DFT results

AlSe (space group C2/m) / r2SCAN+D3(BJ) / hole effective mass mh* harmonically averaged over directions: 0.464 m_0
clinoenstatite-type MgGeO₃ / PW91 / calculated lowest direct bandgap: 2.775 eV [experiment: MgGeO3 (Pbca): optical gap = 5.68 eV (polycrystal, 295 K, diffuse reflectance)]
Cu / MEAM (force field) / shear modulus (VRH average): 51.51 GPa / Young's modulus E in the Hill approximation: 137.9 GPa / elastic modulus C11: 176.4 GPa / elastic modulus C12: 125.2 GPa / elastic modulus C44: 82.06 GPa / isotropic Poisson ratio (VRH): 0.339 [experiment: shear modulus = 48.3 GPa (293 K, 99.9% purity), Young's modulus = 120 GPa (293 K, soft), C11 = 168.4 GPa (fcc), C12 = 121.6 GPa (fcc, 300 K, resonant ultrasound spectroscopy), C44 = 75.4 GPa (at room temperature, by averaging published measurements, on single crystals), Poisson's ratio = 0.33 (fcc, polycrystal)]
ordered Sn₀.₂₅Ge₀.₇₅O₂ (space group Immm) / DFT (PBEsol) / excess enthalpy over a mechanical mixture of P42/mnm SnO₂ and P42/mnm GeO₂: 35.69 meV/atom
Mo₂WNbSe₈ (space group P6̄m2), substitutional S on the Se site (S_{Se}) (site 4 of 4), site fraction 1/24 / PET-OMat-S (machine-learned potential) (remark: doubtful: it includes the strain energy of another functional's geometry) / energy of substitution: -0.36 eV
Ru2P (space group Fm-3m), (111) surface, 12.7 Å film / DFT (r2SCAN) / vacuum work function: 4.73 eV
Zn₄MgS₂O₃ (space group Cm) / DFT (r2SCAN) / formation energy from the elements: -1.51 eV per atom
Ge2SSe, sheet / DFT-LDA / E_vac − E_CBM: 3.67 eV
NbSe2 (space group P63/mmc), sheet, 2 layers / DFT-LDA / N(E) within ~0.2 eV of EF: 0.867 states/eV per atom
Zn₂CuAg (space group P4/mmm), (110) facet, 8.5 Å slab / DFT (PBE) / mean nearest-neighbour distance: 2.591 angstrom / slab thickness between the outermost nuclei: 6.451 angstrom / separation of the closest pair of atoms: 2.511 angstrom
HfZrSn4S8Se4 (space group Cm) / r2SCAN+D3(BJ) / formation energy from the elements: -0.94 eV per atom
InScO₃ (space group R3c) / MACE-MPA-0+D3(BJ) (machine-learned potential) / K0: 170 GPa